Computed values

formula & space group & case & functional & remark & result & measured \\
\hline
wurtzite SiGe & P6$_3$mc & - & DFT-PBE & - & shear modulus (Hill average) 54.34 GPa; Young's modulus (Hill average) 131.2 GPa; elastic constant C11 155.5 GPa; elastic constant C12 40.72 GPa; elastic constant C13 25.75 GPa & - \\
ε-InSe & - & - & revPBE+D3 & - & shear modulus (Hill average) 16.43 GPa; Young's modulus (Hill average) 42.37 GPa; elastic constant C11 60.75 GPa; elastic constant C12 25.13 GPa; elastic constant C13 20.45 GPa; elastic constant C33 50.32 GPa & - \\
scacchite (MnCl2) & R-3m & - & r2SCAN+rVV10 & not the ground state & shear modulus (Hill average) 12.99 GPa; Young's modulus (Hill average) 33.13 GPa; elastic constant C11 69.52 GPa; elastic constant C12 22.28 GPa; elastic constant C13 10.31 GPa; elastic constant C33 26.10 GPa & - \\
cubic perovskite KCdF$_3$ & - & - & DFT-PBEsol & - & shear modulus (Hill average) 22.14 GPa; Young's modulus (Hill average) 59.41 GPa; elastic constant C11 120.1 GPa; elastic constant C12 33.53 GPa; elastic constant C44 13.64 GPa; Poisson's ratio (Hill average) 0.341 & - \\
CuBiTeCl$_2$ & Cmcm & - & optB88-vdW & - & shear modulus (Hill average) 12.36 GPa; Young's modulus (Hill average) 32.73 GPa; Poisson's ratio (Hill average) 0.324 & - \\
Sr2ZrTiO6 & Amm2 & - & rigid-ion Morse (force field) & doubtful & shear modulus (Hill average) 101.4 GPa; Young's modulus (Hill average) 254.9 GPa; Poisson's ratio (Hill average) 0.257; longitudinal speed of sound in a polycrystal 7.781 km/s; transverse speed of sound in a polycrystal 4.452 km/s; elastic Debye temperature 621.3 K & - \\
Ga5PAs4 & I-4m2 & - & GFN1-xTB (tight binding) & - & shear modulus (Hill average) 30.76 GPa; Young's modulus (Hill average) 78.51 GPa; elastic constant C11 104.3 GPa; elastic constant C12 27.05 GPa; elastic constant C13 43.99 GPa; elastic constant C33 87.69 GPa & - \\
GaP & Pa-3 & - & PET-MAD-S 1.6 (machine-learned potential) & - & shear modulus (Hill average) 60.16 GPa; Young's modulus (Hill average) 143.3 GPa; elastic constant C11 154.9 GPa; elastic constant C12 38.67 GPa; elastic constant C44 61.57 GPa; Poisson's ratio (Hill average) 0.191 & GaP (F-43m): shear modulus 56 GPa (polycrystal, 298 K), Young's modulus 139 GPa (polycrystal, 298 K), Poisson's ratio 0.305 (298 K) \\
zinc-blende AlN & - & constrained to the GaN lattice & DFT-r2SCAN & - & shear modulus (Hill average) 124.6 GPa; Young's modulus (Hill average) 290.5 GPa; elastic constant C11 247.0 GPa; elastic constant C12 93.54 GPa; elastic constant C44 172.5 GPa & unstrained AlN (P63mc): shear modulus 130 GPa (polycrystal, ultrasonic); unstrained AlN (hexagonal, P63mc): Young's modulus 345 GPa \\
Nb & Im-3m & - & GFN1-xTB (tight binding) & - & shear modulus (Hill average) 33.89 GPa; Young's modulus (Hill average) 91.44 GPa; elastic constant C11 141.7 GPa; elastic constant C12 80.70 GPa; elastic constant C44 36.34 GPa; Poisson's ratio (Hill average) 0.349 & shear modulus 38 GPa (bcc), Young's modulus 105 GPa (293 K, isotropic aggregate), C11 252.7 GPa (bcc, single crystal), C12 139 GPa (bcc, single crystal), C44 28.22 GPa (single crystal, 298 K), Poisson's ratio 0.4 (polycrystal, 295 K) \\
trigonal Te & P3$_1$21 & - & optB88-vdW & - & shear modulus (Hill average) 17.08 GPa; Young's modulus (Hill average) 42.45 GPa; elastic constant C11 39.19 GPa; elastic constant C12 10.67 GPa; elastic constant C13 25.52 GPa; elastic constant C33 68.65 GPa & shear modulus 16.7 GPa (A8), Young's modulus 41.16 GPa (hexagonal), C11 33 GPa, C12 9 GPa (single crystal, 293 K, ultrasonic), C13 25 GPa (trigonal, adiabatic), C33 71.7 GPa (trigonal, single crystal, 298 K) \\
MnFe$_2$Ni$_9$ & P4/mmm & - & MEAM (force field) & - & shear modulus (Hill average) 85.91 GPa; Young's modulus (Hill average) 222.8 GPa; elastic constant C11 266.8 GPa; elastic constant C12 139.5 GPa; elastic constant C13 139.7 GPa; elastic constant C33 269.7 GPa & - \\